Calculated properties

1T-LiVS2 / HSE / computed band gap: 1.44 eV
MgGeO3 (R3c) / r2SCAN+U / computed band gap: 3.58 eV [experiment: MgGeO3 (Pbca): optical gap 5.68 eV (polycrystal, 295 K, diffuse reflectance)]